Simulation summary

1. niobium diboride (NbB2) (R-3m, #166): LDA enthalpy of formation -0.3 eV per atom [measured: NbB2 (P6/mmm): formation enthalpy -60 kcal/mol (298 K)]
2. HfIrAuSn (I-4m2): PBEsol enthalpy of formation -0.4 eV per atom
3. ordered FrZn0.5Cd0.5I3 (P-3m1, #164): AM05 (remark: doubtful: it includes the strain energy of another functional's geometry) enthalpy of formation -1.0 eV per atom
4. YRuAl2 (Cmcm, #63): r²SCAN enthalpy of formation -0.6 eV per atom
5. In3Ga3SSe5 (Cm): SevenNet-0+D3(BJ) (machine-learned potential) enthalpy of formation -0.5 eV per atom
6. W2C (R-3m): r²SCAN enthalpy of formation 0.0 eV per atom [measured: W2C (P-3m1): formation enthalpy -26.4 kJ/mol (298 K)]
7. MnNi3S4 (P-43m, #215): LAK (remark: doubtful: it includes the strain energy of another functional's geometry) enthalpy of formation -0.5 eV per atom
8. MgLaCu2 (P63/mmc): LDA enthalpy of formation -0.1 eV per atom
9. TaTiW6 (P4/mmm, #123): MACE-MPA-0 (machine-learned potential) enthalpy of formation -0.1 eV per atom
10. Hf2PtSe3STe2 (Cm, #8): rVV10 enthalpy of formation -0.8 eV per atom
11. VAu5 (P2/m, #10): SevenNet-l3i5 (machine-learned potential) enthalpy of formation 0.0 eV per atom
12. Ga2Al2AsSb3 (R3m): MACE-MPA-0 (machine-learned potential) enthalpy of formation -0.2 eV per atom
13. ordered Mg0.75Hg0.25Se (Cmmm, #65): vdW-DF3-opt2 enthalpy of formation -0.9 eV per atom
14. InAl4N2P3 (R3m, #160): BLYP enthalpy of formation -0.7 eV per atom
15. Ag4Pd4Ge (I4/mmm, #139): r2SCAN+rVV10 enthalpy of formation -0.1 eV per atom
16. TaWMo2C4 (P3m1, #156): HSE06 (remark: doubtful: it includes the strain energy of another functional's geometry) enthalpy of formation -0.2 eV per atom
17. HgCP2 (P21/c, #14): HSE06 (remark: doubtful: it includes the strain energy of another functional's geometry) enthalpy of formation 0.6 eV per atom
18. Ge2C3 (R3m, #160): PBEsol enthalpy of formation 0.7 eV per atom
19. Lu2S (P63mc): r2SCAN+SOC enthalpy of formation -1.4 eV per atom
20. CeZn2GaAl (Imm2, #44): AM05 (remark: doubtful: it includes the strain energy of another functional's geometry) enthalpy of formation -0.4 eV per atom
21. BaY2Se3 (P-3m1): OFR2 enthalpy of formation -2.0 eV per atom
22. ZrPd (P4/nmm, #129): PBEsol+SOC enthalpy of formation -0.6 eV per atom [measured: ZrPd (Cm): formation enthalpy -122.6 kJ/mol (high-temperature mixing calorimetry at 1400 K)]
23. In3GaNAs3 (Amm2, #38): HSE06 enthalpy of formation 0.0 eV per atom
24. Li2Be2PBi (P4mm, #99): r²SCAN enthalpy of formation -0.3 eV per atom